Calculated properties

According to vdW-DF2, rhombohedral strontium zinc oxide [R-3m, #166] ((10-10) in-plane biaxial strain of -1%) has a mean electron effective mass of 0.49 electron masses.

According to HSE, rhombohedral Ag1 Cu2 In2 Pd3 [R3m, #160] has a computed band gap of 0.00 eV.

Experiment gives AgGaTe2 (I-42d) a volume of 29.51 Å³/atom (diffraction). According to GGA-PBEsol, tetragonal silver gallium telluride [P-4m2, #115] has a volume of 30.0 Å³ per atom.

At the MACE-MPA-0 (machine-learned potential) level, Co7Sn [Fm-3m] (+2.4% uniaxial strain along [110]) shows a volume of 12.1 Å³ per atom.

At the r²SCAN level, tetragonal Ba3 Bi2 O7 [I4/mmm, #139] shows a density of states within about 0.4 eV of the Fermi level of 0.130 states/eV per atom.

According to CHGNet 0.3.0 (machine-learned potential), LaCrO3 [R-3c] (-1.5% biaxial strain in the (10-10) plane) has an energy relative to the unstrained cell of 3.040 meV/atom and a mean in-plane stress, positive in tension of -3.101 GPa.

According to r²SCAN, orthorhombic Au1 Cu2 La1 [Cmcm, #63] has a formation energy of -0.41 eV per atom.

According to r²SCAN, tetragonal Mo7 Ni1 [P4/mmm, #123] (in the TiMo7 lattice) has a density of states within about 0.2 eV of the Fermi level of 0.804 states/eV per atom.